Simulation summary

orthorhombic lithium chromate(V) (Li3CrO4) (Pmn21, No. 31) by PBE+U -> largest atomic spin magnetic moment 1.067 Bohr magnetons
VTaAs2Br2, 2D form by HSE06 -> largest atomic spin magnetic moment 1.687 Bohr magnetons
monoclinic chromic chloride by HSE03 -> largest atomic spin magnetic moment 3.005 Bohr magnetons; vs experiment: CrCl3 (hexagonal): ordered moment = 2.7 μB (for Cr, neutron diffraction)
NaFeF3 (Cmcm) by PBE -> largest atomic spin magnetic moment 3.410 Bohr magnetons; vs experiment: NaFeF3 (Pnma): ordered moment = 4.242 μB (for Fe, powder neutron diffraction)
monoclinic nickel tungsten oxide (NiWO4) (P2/c, No. 13), (001) slab, 5.0-Å-thick slab by PBE -> largest atomic spin magnetic moment 1.565 Bohr magnetons
HfNiSi, (110) film, about 10 Å thick (on the ordered crystal's own axes), with V for the outermost Hf by PBE -> largest atomic spin magnetic moment 1.569 Bohr magnetons
orthorhombic MnZnF2Cl2 (Cmmm, No. 65), (100) slab, 13.6-Å-thick slab by PBEsol+U -> largest atomic spin magnetic moment 4.598 Bohr magnetons
orthorhombic TaVO5 (Pnma, No. 62), Zr_Ta defect, on 1 of 4 sublattice sites by PBEsol -> largest atomic spin magnetic moment 0.189 Bohr magnetons